Calculated properties

Compound  Space group  Theory  Result  lab value
La8Ga16O35Te  Cm, no. 8  r²SCANh  theoretical minimum vertical gap between the valence and conduction bands 3.20 eV; theoretical band-gap energy (incl. SOC) 3.13 eV; density ρ 5.80 g/cm^3; formation energy ΔE_cp relative to the most competing phases 119 meV atom⁻¹  -
LaYAl2O6  Pmn21  r2SCAN meta-GGA  density ρ 5.92 g/cm^3; formation energy ΔE_cp relative to the most competing phases 26 meV atom⁻¹; E_coh per atom 6.83 eV/atom  -
Au2HfIn  Fm-3m  r2SCAN meta-GGA  atomic volume 19.1 Å3/atom  volume = 17.28 Å³/atom (diffraction)
TiSi2O6  Ibam  HSE06 hybrid DFT  theoretical energy band gap 5.98 eV  -